Sr2CdWO6 (P21/c): calculated and measured properties

### Highest zone-center phonon (calculated without LO-TO splitting)
| source | value | notes |
|---|---|---|
| DFT-r2SCAN | 816 cm⁻¹ | calculated |
| measured | 824 cm⁻¹ | powder, Raman |